Computed values

RbI3 (Pnma), Cs substituting for Rb, 1 in 8
functional: GGA-PBEsol
ΔE_sub: -0.18 eV

Hf₂S₃Se (P-3m1), sheet, 2L
functional: HSEsol
computed bandgap: 1.52 eV

eulytine (Bi₄O₁₂Si₃), palladium incorporated on the silicon sublattice, 1/6 substitution
functional: HSE
computed largest energy gap near the Fermi level: 1.581 eV
computed E_LUMO − E_HOMO: 1.508 eV
M_tot per cell: 2 μB
largest single-site spin moment (m_max): 0.736 μB
measured: undoped Bi4O12Si3 (I-43d): optical gap 4.35 eV (single crystal, transmission cut-off wavelength)

Al₅InSb₆ (P3m1)
functional: HSE
computed largest energy gap near the Fermi level: 1.455 eV
computed E_LUMO − E_HOMO: 1.455 eV

Co₅CuNi₆ (Cmmm), gallium incorporated on the cobalt sublattice (site 2 of 3), 1/15 substitution
functional: HSEsol
remark: doubtful: the run may have ended in a false, metastable or unconverged electronic or spin state
D(E) averaged from about 0.4 eV below to about 0.4 eV above EF: 0.324 states/eV per atom
spin polarisation of the electronic states near the Fermi level: -32.03 %
M_tot per cell: 40.55 μB

In7GaAs8 (I-4m2), Sn substituting for In (site 3 of 3), 1 in 14
functional: SG4
ΔE_sub: 0.59 eV

NaIn2GaF6 (Fm-3m), neutral Li interstitial, 40-atom cell, from the pure elements
functional: PET-OMat-S (machine-learned potential)
formation energy E_f: -0.57 eV

Ga2AlPAs2 (Imm2), under -1% of biaxial strain in the (010) plane ({100} on the underlying tetragonal axes)
functional: GGA-PBEsol
unit-cell parameter a: 3.921 angstrom
b-axis length: 3.985 angstrom
lattice constant c: 16.57 angstrom